Computed values

crystal; symmetry; system; theory; E_f [eV per atom]; lab value
Ag2InSbO6; Ibca; -; r2SCAN+rVV10; -1.06; -
MnNi2Bi; C2/m; -; r2SCAN+rVV10; -0.11; -
Ti2MnC2H; P4/nmm, No. 129; -; r2SCAN; -0.66; -
Co2Zn3Sb4; C2/c, No. 15; -; r2SCAN+rVV10; -0.04; -
ZrTi5C6; C2/m, No. 12; -; r2SCAN; -0.94; -
La2MgAl; Fm-3m, No. 225; -; r2SCAN; -0.27; -
CaNb4Pd2; I4/mmm; -; r2SCAN; -0.27; -
Ti2Ga2N; Cm, No. 8; -; r2SCAN; -1.04; -
LaAu2InO4; P-1, No. 2; -; r2SCAN; -1.76; -
LaO(OH); P21/m, No. 11; -; r2SCAN; -2.78; -
Y3WN5; P63mc; -; r2SCAN; -1.55; -
SrMo2O4; P4/mbm, No. 127; -; r2SCAN; -2.31; -
MgCrAs; P4/nmm, No. 129; -; r2SCAN; -0.47; -
CaCuZnMnSe4; R3m, No. 160; -; r2SCAN; -0.98; -
Sc2Si5Sb3; R3m, No. 160; -; r2SCAN+rVV10; -0.21; -
Na2CaMn3Si6O18; P1, No. 1; -; r2SCAN+U; -2.78; -
MoPO4; Cmcm; -; r2SCAN+U; -2.34; -
ZrNbTe5; P21/m, No. 11; spin polarisation off; r2SCAN+rVV10; -0.68; -
Ga5TiO4; P-3m1, No. 164; -; r2SCAN; -1.53; -
orthorhombic SrPbO3; Pnma; -; r2SCAN+rVV10; -2.00; formation enthalpy = -949.4 kJ/mol, or -1.968 eV/atom (powder, 298.15 K, isoperibol solution calorimetry in 6M HCl)
Ni6Pt5; P1, No. 1; -; r2SCAN; -0.09; -
Sc3O4; P321, No. 150; -; r2SCAN; -3.59; -
LaSbO3; Pnma; -; HSE06; -2.32; -
SrCr3Ga5; P4/nmm, No. 129; -; r2SCAN; -0.24; -